Computed values

When CaMg2N2 (P-3m1) is measured, the band gap is 3.2 eV (trigonal P-3m1, powder, 300 K, diffuse reflectance). HSE gives CaMg2N2 [P-3m1] a computed minimum direct energy gap of 3.27 eV, a density ρ of 2.97 g cm⁻³ and an energy relative to competing phases of -46 meV per atom.

HSE predicts that Hf5W3O19 [C2] has a computed minimum direct energy gap of 3.82 eV.